DFT results

Calculations on Y6MoO12 (R-3, #148) (+3% shear strain between [11-20] and [1-100]) with HSE06 yield a theoretical E_g (direct) of 3.704 eV.

With r2SCAN0+SOC, we obtain for ordered Cd0.8Hg0.2Se0.2Te0.8 (I-4, #82) (+1.2% uniaxial strain along [110]) a theoretical E_g (direct) of 1.765 eV, an energy relative to the unstrained structure of 0.532 meV per atom and an axial stress under uniaxial loading (tensile positive) of 0.432 GPa.

Calculations on gurimite (barium orthovanadate) (+1.5% uniaxial strain along [1-100], other dimensions held) with HSE06 yield a theoretical E_g (direct) of 5.527 eV. In the lab, unstrained Ba3V2O8 (R-3m) shows a band gap of 3.8 eV (powder, diffuse reflectance).

With r2SCAN, we obtain for RbY2InS4 (P-6m2, #187) a theoretical E_g (direct) of 2.638 eV.

Calculations on CN (Pnnm, #58) (+0.5% uniaxial strain along [010]) with B3LYP yield a theoretical E_g (direct) of 6.516 eV, an energy relative to the unstrained structure of 0.233 meV per atom and an axial stress under uniaxial loading (tensile positive) of 2.405 GPa.

With optB86b-vdW, we obtain for lead(II) oxide (PbO) (I4/m, #87) (+1.2% shear strain between [100] and [001]) a theoretical E_g (direct) of 1.564 eV. Experimentally, unstrained PbO (P4/nmm) has a smallest direct gap of 2.84 eV (300 K, optical absorption).

With HSE06, we obtain for Mg2Zn3O5 (I4/mmm) (+2% biaxial strain in the (001) plane) a theoretical E_g (direct) of 4.313 eV. Experiment gives Zn0.6Mg0.4O (alloy, wurtzite, P63mc) an optical gap of 4.35 eV (film, 298 K, approximate, excitonic absorption edge, barrier layers, optical transmittance).

Calculations on InGaZnO4 (R3m) with HSE06 yield a theoretical E_g (direct) of 3.037 eV. In experiments on InGaZnO4 (R-3m), the band gap is 3.27 eV (powder, optical gap).

Calculations on strontium zinc oxide (SrZnO2) (R-3m, #166) (-1% biaxial strain in the (10-10) plane) with TASK yield a theoretical E_g (direct) of 4.460 eV. In the lab, SrZnO2 (Pnma) shows a band gap of 3.95 eV (nanostructure, optical absorption edge).

With DD-PBE0, we obtain for LiNO2 (Imm2, #44) a theoretical E_g (direct) of 6.012 eV.

With LDA, we obtain for K3In2GaO6 (C2/m, #12) a theoretical E_g (direct) of 2.504 eV.

Calculations on Mg2AsP7 (P1) (+2% biaxial strain in the (001) plane) with PBEsol0+SOC yield a theoretical E_g (direct) of 1.822 eV, an energy relative to the unstrained structure of 5.779 meV per atom and an average in-plane normal stress (+ tensile, − compressive) of 2.293 GPa.

Calculations on Cs2RbAsF6 (Fm-3m, #225) with DD-RSH-CAM yield a theoretical E_g (direct) of 8.380 eV.

Calculations on aluminum tantalate (AlTaO4) (C2/c, #15) with r2SCAN (remark: doubtful) yield a theoretical E_g (direct) of 4.209 eV.

With rSCAN, we obtain for Cd3Zn3S2Te4 (P3m1, #156) (+2.25% shear strain between [1-100] and [0001]) a theoretical E_g (direct) of 0.430 eV.

Calculations on ordered Al0.5Sc0.5N (C2/m, #12) (+3% biaxial strain in the (100) plane) with PBEsol yield a theoretical E_g (direct) of 1.253 eV.

With AM05, we obtain for ordered Cs0.5K0.5NbO3 (R3m, #160) a theoretical E_g (direct) of 2.827 eV.

With HISS, we obtain for TlScF6 (R-3) (at 15 GPa) a theoretical E_g (direct) of 7.658 eV.

With DD-PBE0+SOC, we obtain for AcHgO6I (P312, #149) (+3% biaxial strain in the (0001) plane, other dimensions held) a theoretical E_g (direct) of 3.635 eV.

With WC, we obtain for Ca2MgTe2S (Immm) a theoretical E_g (direct) of 2.012 eV.

Calculations on MgZn2SeTe2 (Imm2, #44) (+4.5% shear strain between [100] and [010]) with MN15 yield a theoretical E_g (direct) of 3.451 eV.

Calculations on perovskite potassium tantalate (+1.5% biaxial strain in the (110) plane) with WC yield a theoretical E_g (direct) of 2.570 eV. When unstrained KTaO3 (Pm-3m) is measured, the smallest direct gap is 4.15 eV (295 K, spectroscopic ellipsometry).

With evGW@r2SCAN, we obtain for ordered Ga0.5Al0.5N (P2/m, #10) a theoretical E_g (direct) of 4.195 eV.

Calculations on Ca3Al2As4 (C2/c) (+2.4% biaxial strain in the (010) plane) with HSE06 yield a theoretical E_g (direct) of 1.848 eV, an energy relative to the unstrained structure of 8.681 meV per atom and an average in-plane normal stress (+ tensile, − compressive) of 2.182 GPa.